- K3Cu3Th2S7 in Cmcm: PBE E_form -1.34 eV per atom
- PbCrO4 in P21/c: r2SCAN, corrected for spin-orbit coupling E_form -1.70 eV per atom; vs experimental value: formation enthalpy = -930.9 kJ/mol (298.15 K)
- Tl2O in R-3m: revTPSS E_form -0.55 eV per atom; vs experimental value: formation enthalpy = -179 kJ/mol
- A15 V3Ir in Pm-3n: MACE-MPA-0 (a learned potential that was trained on PBE), at its own relaxed structure and not DFT's E_form -0.49 eV per atom
- tetragonal La4InSbS9 in P41212: RPBE E_form -1.56 eV per atom
- cubic CeIn3 in Pm-3m: LAK E_form -0.57 eV per atom; vs experimental value: formation enthalpy = -47.88 kcal/mol (AuCu3 type, 298 K, DTA)
- orthorhombic perovskite strontium hafnate in Pnma: rev-vdW-DF2 E_form -3.56 eV per atom; vs experimental value: formation enthalpy = -1784 kJ/mol (298 K, Kubaschewski's thermochemical tables)
- Mn5Si3-type Y5Si3: r2SCAN+D4 E_form -0.79 eV per atom
- anglesite (PbSO4) in Pnma: vdW-DF3-opt2 E_form -1.56 eV per atom; vs experimental value: formation enthalpy = -919.94 kJ/mol (anglesite, 298 K)
- orthorhombic CaZrO3 in Pnma: LAK E_form -3.61 eV per atom; vs experimental value: formation enthalpy = -1767 kJ/mol, or -3.662 eV/atom (298 K, Kubaschewski's thermochemical tables)
- marcasite-type FeSe2 in Pnnm: vdW-DF3-opt2 E_form -0.42 eV per atom; vs experimental value: formation enthalpy = -108.7 kJ/mol (298 K)
- monoclinic Tl2Hg3Se4 in C2/c: PBE E_form -0.27 eV per atom
- B2 YRh: r2SCAN E_form -0.87 eV per atom; vs experimental value: formation enthalpy = -152 kJ/mol (298 K, high temperature calorimetry)
- hexagonal Pr3Ga3Ge2O10S3 in P-62c: vdW-DF3-opt2 E_form -2.26 eV per atom
- klockmannite copper(II) selenide in P63/mmc: r2SCAN0 E_form -0.25 eV per atom; vs experimental value: formation enthalpy = -39.6 kJ/mol, or -0.205 eV per atom (at 298 K, by calorimetry)
- zircon-type ZrSiO4: r2SCAN E_form -3.42 eV per atom; vs experimental value: formation enthalpy = -2033.4 kJ/mol (zircon, 298 K)
- vacancy-ordered double perovskite cesium tellurium iodide: MS2 E_form -0.88 eV per atom
- orthorhombic Ag2VI3O11 in Pbca: PBE+U E_form -0.93 eV per atom
- rutile germanium dioxide: r2SCAN0 E_form -1.86 eV per atom; vs experimental value: formation enthalpy = -580 kJ/mol (α, tetragonal)
- perovskite RbMnF3 in Pm-3m: revPBE E_form -2.49 eV per atom
- antifluorite lithium selenide: PET-OMATPES (a learned potential that was trained on r2SCAN), at its own relaxed structure and not DFT's E_form -1.45 eV per atom; vs experimental value: formation enthalpy = -420 kJ/mol (298 K, thermochemical tables)
- chalcopyrite zinc tin phosphide: r2SCAN, corrected for spin-orbit coupling E_form -0.27 eV per atom; vs experimental value: formation enthalpy = -86.6 kJ/mol
- Hf5Sn3 in P63/mcm: BLYP E_form -0.18 eV per atom
- B1 calcium selenide: r2SCAN E_form -2.33 eV per atom; vs experimental value: formation enthalpy = -368.2 kJ/mol (single crystal, 298 K)
- NaCl-type lanthanum monotelluride: r2SCAN+rVV10, corrected for spin-orbit coupling E_form -1.84 eV per atom; vs experimental value: formation enthalpy = -279.2 kJ/mol (298 K, Knudsen effusion mass spectrometry)
- orthorhombic potassium thioantimonate: LDA E_form -0.93 eV per atom
- C15 NbCr2: r2SCAN E_form 0.15 eV per atom; vs experimental value: formation enthalpy = -20.9 kJ/mol, or -0.0722 eV/atom
- hexagonal Bi3(TeO6)(BO3) in P63: r2SCAN+D4 E_form -1.60 eV per atom
- orthorhombic CePt in Cmcm: AM05 E_form -0.94 eV per atom; vs experimental value: formation enthalpy = -207.6 kJ/mol (298 K, high temperature calorimetry)
- orthorhombic Ba3P3O10Cl in Pca21: HSE06 E_form -2.84 eV per atom
- cubic neodymium nitride in Fm-3m: r2SCAN+D3 E_form -1.65 eV per atom; vs experimental value: formation enthalpy = -327 kJ/mol (rock salt)
- LiAl(PO4)(OH) in P-1: r2SCAN+D3 E_form -2.59 eV per atom